{"compound": "B5P2AsSb2", "space_group": "P1", "method": "PBEsol", "transverse speed of sound in a polycrystal [km/s]": 4.856, "elastic Debye temperature [K]": 656.6}
{"compound": "NiYb", "space_group": "Pnma, No. 62", "experimental value": "formation enthalpy = -56 kJ/mol (direct reaction calorimetry)", "method": "LDA", "remark": "doubtful: it includes the strain energy of another functional's geometry", "formation energy [eV/atom]": -0.35}
{"compound": "yttrium tetraboride", "space_group": "P4/mbm, No. 127", "system": "aluminum incorporated on the boron sublattice (site 1 of 3), 1-in-32 replacement", "method": "mBEEF", "remark": "doubtful: it includes the strain energy of another functional's geometry", "substitution energy [eV]": 5.00}
{"compound": "CeIrSb", "space_group": "Pnma, No. 62", "system": "(010) face, 9.1 Å thick film", "method": "PBEsol", "work function [eV]": 3.77}
{"compound": "AcIrCoO₆", "space_group": "P312, No. 149", "system": "neutral interstitial fluorine atom, 27-atom simulation cell", "method": "TM", "spin polarisation near the Fermi level [%]": 9.39, "net spin moment of the cell [μB]": 2.54, "largest spin moment on one atom [μB]": 0.525}
{"compound": "Au₂AgSn", "space_group": "P4/mmm, No. 123", "system": "palladium incorporated on the silver sublattice, 1-in-8 replacement", "method": "AM05", "density of states within about 0.4 eV of the Fermi level [states/eV per atom]": 0.306}
{"compound": "CaCuBi", "space_group": "Pnma, No. 62", "system": "neutral vacancy on the calcium sublattice, 24-atom simulation cell", "method": "PBEsol", "mean outward shift of the defect site's first shell of neighbours [Å]": -0.008, "largest shift of a host atom [Å]": 0.256}
{"compound": "LaAl", "space_group": "Cmcm, No. 63", "method": "LDA", "remark": "doubtful: it includes the strain energy of another functional's geometry", "formation energy [eV/atom]": -0.40}
{"compound": "plutonium dodecaboride", "space_group": "Fm-3m, No. 225", "system": "(001) face, 11.1 Å thick film", "method": "PBEsol+SOC", "work function [eV]": 5.17}
{"compound": "TaCoAl₂", "space_group": "P4/mmm, No. 123", "system": "(110) face, 12.0 Å thick film", "method": "r2SCAN", "work function [eV]": 4.48}
{"compound": "Hf₂GaC", "space_group": "R-3m, No. 166", "method": "PET-MAD-S 1.6 (machine-learned potential)", "remark": "without LO-TO splitting", "highest zone-center phonon frequency [cm-1]": 595}
{"compound": "W₅MoN₆", "space_group": "P3m1, No. 156", "system": "neutral vacancy on the nitrogen sublattice (site 2 of 6), 48 atoms per supercell, pure elements as reference", "method": "r2SCAN", "formation energy [eV]": 1.65}
{"compound": "SrLa4Ag5", "space_group": "P4/mmm", "system": "(110) surface, 10.7 Å film", "method": "r2SCAN", "remark": "doubtful: the cells may differ in a second way, such as a distortion that only some of them made, so their differences needn't come from the stated change", "surface energy [J/m2]": 0.77}
{"compound": "Ba₄SrAu₂O₈", "space_group": "I4/mmm, No. 139", "method": "HSE06", "formation energy [eV/atom]": -1.93}
{"compound": "zinc selenide", "space_group": "Pmmn, No. 59", "system": "(010) face, 12.3 Å thick film", "experimental value": "bulk ZnSe (F-43m): band gap = 2.6 eV (0 K)", "method": "r2SCAN", "calculated smallest direct gap [eV]": 2.170}
{"compound": "SrNi₄Sn₂", "system": "(101) surface slab, about 8 Å thick, with platinum in place of the outermost nickel", "method": "rev-vdW-DF2", "work function [eV]": 4.11}